{"formula": "Ti4N3", "sg": "C2/m", "xc": "r²SCAN", "cell volume per atom [Å^3/atom]": 10.8}
{"formula": "Mg₃HgTe₄", "sg": "P-43m", "xc": "r²SCAN+rVV10", "cell volume per atom [Å^3/atom]": 33.7}
{"formula": "hcp Zn", "sg": "P63/mmc", "xc": "r²SCAN", "cell volume per atom [Å^3/atom]": 14.6, "experimental value": "volume = 15.21 Å³/atom (diffraction)"}
{"formula": "orthorhombic inverse perovskite Ca₃GeO", "sg": "Pnma", "xc": "HSE", "cell volume per atom [Å^3/atom]": 21.0, "experimental value": "volume = 21.12 Å³/atom (diffraction)"}
{"formula": "LiBa₁₂Au₇", "sg": "R-3", "case": "non-spin-polarized", "xc": "r²SCAN", "cell volume per atom [Å^3/atom]": 42.8}
{"formula": "AuBe₂", "sg": "Fd-3m", "xc": "r²SCAN+rVV10", "cell volume per atom [Å^3/atom]": 10.9}
{"formula": "TiTa₃O₆", "sg": "R-3", "xc": "r²SCAN+rVV10", "cell volume per atom [Å^3/atom]": 12.9}
{"formula": "Sr3In11", "sg": "Immm", "xc": "r²SCAN+rVV10", "cell volume per atom [Å^3/atom]": 27.9, "experimental value": "volume = 28.10 Å³/atom (170 K, diffraction)"}